Simulation summary

According to GGA-PBEsol, the ZrIrSi (210) surface [Pnma] has a workfunction of 4.43 eV.

According to r²SCAN, Ga(OH)2F [P21/c] has a conduction-band density of states effective mass of 0.44 m_0, a valence-band DOS effective mass of 25.18 m_0, a minimum energy separation to the next conduction band for states near the CBM of 2.07 eV, an electron effective mass in the lightest direction of 0.41 m_0, a largest principal value of the conduction-band effective mass tensor of 0.49 m_0 and an energy of the lowest opposite-spin conduction state above the conduction band minimum of 0.00 eV.

At the RPBE level, the Dy2Ir3Ga9 (010) surface [Cmcm] shows a workfunction of 3.55 eV.

According to r²SCAN, Nb3Ir5 [Fmm2] has a B0 of 296 GPa.

At the r²SCAN level, CaGa [Pnma] shows a ΔEf of -0.54 eV/atom.

At the HSE level, Hf2N2Te [P42/nmc] shows a calculated minimum direct band gap of 2.09 eV.

At the a learned potential (on structures that it relaxed and DFT didn't) level, Ba2HfO4 [I4/mmm] (ion: H, by: interstitial, directions: 1) shows a MLIP migration barrier of interstitial H along the lowest-energy path of 0.70 eV.

At the HSE level, Ba3Al2As4 [Pnma] shows a calculated minimum direct band gap of 1.75 eV and a calculated electronic band gap Eg with SOC included of 1.68 eV.

According to r²SCAN, Ru3SeS5 [Pmn21] has an atomic volume of 15.9 Å^3/atom.

At the r²SCAN level, Hf2Ti3N4 [P-3m1] shows a D_calc of 8.96 g/cm^3, a signed distance to the hull of all other phases (positive above) of 65 meV/atom, a cohesive energy of 6.84 eV/atom and a total density of states (TDOS) at EF of 0.37 per eV per atom.

At the PET-MAD, on structures that it relaxed and DFT didn't level, the SrCuGe (10-12) surface [P63/mmc] (remark: on (10−12), nearest to Cu and Ge) shows a dissociative adsorption energy of NH3 with fragments on neighboring sites, relaxed and evaluated with a machine-learned potential of -1.07 eV.

At the r²SCAN level, the In3AsTe3 (100) surface [Cm] shows an E_surf of 0.37 J m⁻².

Experiment gives WO3 (P21/c) a volume of 13.22 Å³/atom (diffraction). According to HSE06+D3, tungsten trioxide [Pnma] has an atomic volume of 12.5 Å^3/atom.

According to r2SCAN+rVV10, AgBi2Te4 [R-3m] has an atomic volume of 31.1 Å^3/atom.

According to r²SCAN, the Be2SnSiP4 (100) surface [I-4] has an E_surf of 1.13 J m⁻².

According to r²SCAN, Ca5V4O15 [P1] has a D_calc of 3.78 g/cm^3 and a cohesive energy of 5.96 eV/atom.

At the r²SCAN level, the Pt3Ga2Si4 (111) surface [P4/mbm] shows an E_surf of 1.06 J m⁻².

According to HSEsol, zinc orthotitanate [R-3] has a total magnetic moment per atom of 0.00 Bohr magnetons per atom.

Experiment gives AlSb (F-43m) an ionisation energy of 5.2 eV. According to r2SCAN+rVV10, the aluminum antimonide (111) surface [Pm-3n] has a valence band maximum below the vacuum level of 5.25 eV.

According to r2SCANh, Mg16ReSb7N24 [Pm] (NM calculation) has a calculated electronic band gap of 0.93 eV.

At the r²SCAN level, TiVW2C4 [R-3m] shows a maximum local magnetic moment of 0.80 Bohr magnetons, a spontaneous magnetization of 0.00 T, an abs(P(EF)) of 0.00 % and a ferromagnetic stabilization energy relative to the lowest competing magnetic order of -4 meV per magnetic atom.

Experiment gives SrZn11 (I41/amd) a volume of 16.61 Å³/atom (298 K, diffraction). At the r2SCAN+rVV10 level, SrZn11 [I41/amd] shows an atomic volume of 15.7 Å^3/atom.

According to r²SCAN, Na3Sc8Zr3S16 [R3m] has a B0 of 74 GPa.

According to G0W0 with spin-orbit coupling, LuMgAlSiO6 [Pc] has a calculated electronic band gap of 8.89 eV.